## Cr7Ge (Pm-3)
r2SCAN+rVV10 results
electronic density of states near the Fermi level (within about 0.2 eV): 0.756 states/eV per atom

## 9R-ZnS
Stillinger-Weber (force field) results
volume: 19.8 Å^3/atom
observed: ZnS (16-layer polytype, P63mc): volume = 19.78 Å³/atom (diffraction)

## CrZn (P4/mmm)
vdW-DF-cx+SOC results
remark: not the ground state; doubtful
electronic density of states near the Fermi level (within about 0.2 eV): 0.735 states/eV per atom

## SnAg2SbBi2 (Cm)
BEEF-vdW results
calculated band gap Eg: 0.00 eV

## TiS3 (P21/m), +3.6% shear strain between [100] and [010]
LC-ωPBE results
calculated smallest direct gap: 5.754 eV
observed: unstrained TiS3 (P21/m): band gap = 1.3 eV

## MgCl2, isolated sheet, +0.5% biaxial strain in its plane
LDA results
conduction band minimum below the vacuum level: 2.34 eV

## Mg3TeSe2 (Immm)
WC results
remark: without LO-TO splitting
highest-frequency Γ mode without LO–TO splitting: 261 cm⁻¹

## Ag2CdGeS3Te (Cm)
PBEsol results
volume: 24.1 Å^3/atom

## CoIrF6 (P3)
PET-OMat-S (machine-learned potential) results
Voigt–Reuss–Hill shear modulus: 25.16 GPa
VRH Young's modulus: 60.54 GPa
max. Γ phonon freq. (computed cell): 612.2 cm⁻¹
energy relative to the ordered R-3 structure: 40.07 meV/atom
polycrystalline Poisson's ratio ν (Hill average): 0.203
polycrystalline longitudinal elastic wave velocity vl: 3.413 km/s

## MoTlOF2 (P4/mmm)
RPA@r2SCAN results
E_form: -1.63 eV per atom

## wurtzite AlP (P63mc), -0.75% biaxial strain in the (0001) plane
PBEsol results
volume: 20.2 Å^3/atom

## Pd3PtTe6 (R3m)
MACE-MPA-0 (machine-learned potential) results
lowest zone-center optical phonon frequency (negative if imaginary): 17.30 cm⁻¹